## Nb1 Si4 Ti1 (C2/m)
LDA results
avg. NN distance at the Nb site (10 neighbors): 2.666 angstrom

## Br1 Cs3 I2 (P4/mmm), +1% equibiaxial strain in (001)
LAK results
theoretical lowest direct bandgap: 4.596 eV

## Ge1 S2 Sn1 (P2₁/m)
rev-vdW-DF2 results
theoretical lowest direct bandgap: 1.014 eV

## Fe2PtNi9 (Cmmm)
PBEsol results
net spin moment: 0.94 Bohr magnetons per atom

## Mo1 S3 Se1 W1 (P3m1), +0.8% equibiaxial strain in (0001)
HSE06@PBE results
theoretical lowest direct bandgap: 1.269 eV

## C2 Ti1 V1 (P4/mmm)
PBE results
softest optical mode frequency at q = 0 (negative if unstable): 277.8 cm⁻¹

## Ca1 Cu2 O4 Sr1 (P4/mmm), +1% equibiaxial strain in (001)
PBEsol results
DOS within ~0.2 eV of EF: 0.184 states/eV per atom
energy difference ΔE with respect to the unstrained lattice: 2.761 meV per atom

## Co1 Cu1 (Pmmn)
revPBE results
net spin moment: 0.77 Bohr magnetons per atom

## cristobalite-type GeO₂ (P4₁2₁2)
RPBE results
compression modulus: 25 GPa
experiment: GeO2 (rutile, P42/mnm): bulk modulus 257.6 GPa (ultrasonics)

## BC8 Si
LAK results
average volume per atom: 18.7 Å3/atom
experiment: volume 18.26 Å³/atom (diffraction)

## S7 Se1 Sn2 V2 (P3m1), -2% uniaxial strain parallel to [112̄0]
PBE+D3(BJ) results
highest spin moment of any atom: 1.016 Bohr magnetons
energy difference ΔE with respect to the unstrained lattice: 2.714 meV per atom
applied uniaxial stress (σ > 0 for tension): -2.358 GPa

## LiBeAs (P4/nmm), +2.25% biaxial strain in the (110) plane, other dimensions held
PBE results
theoretical lowest direct bandgap: 1.292 eV